DFT results

1. ordered KLiSe<sub>0.5</sub>Te<sub>0.5</sub> (space group P4mm, #99): mBEEF computed minimum direct band gap 3.353 eV
2. B2 YAg: PET-OMAD-S (machine-learned potential) volume 23.0 A^3/atom; vs measured: volume 23.52 Å³/atom (diffraction)
3. monoclinic Ag2ZnGeS3Te (space group #8): MACE-MPA-0+D3(BJ) (machine-learned potential) enthalpy of formation -0.32 eV/atom
4. Ga<sub>4</sub>AsBi<sub>3</sub> (space group I-42m, #121): LDA (remark: doubtful: it includes the strain energy of another functional's geometry) enthalpy of formation -0.03 eV/atom
5. NbTi<sub>2</sub>AlB (space group P4/mmm, #123): PET-MAD-S 1.6 (machine-learned potential) volume 15.7 A^3/atom
6. MnNi<sub>5</sub> (space group Cmmm, #65): HSE density of states N(E) averaged over approximately E<sub>F</sub> ± 0.2 eV 0.291 states/eV per atom, spin polarization near E<sub>F</sub> -24.87 %, maximum local spin moment 4.001 Bohr magnetons
7. LuScIn2N4 (space group R-3m): LAK (remark: doubtful: it includes the strain energy of another functional's geometry) enthalpy of formation -0.97 eV/atom
8. Co2NiCu3Sn6 (space group R-3), at 8 GPa: PET-OMAD-S (machine-learned potential) (remark: without LO-TO splitting) maximum zone-center phonon frequency (no LO-TO splitting) 286 1/cm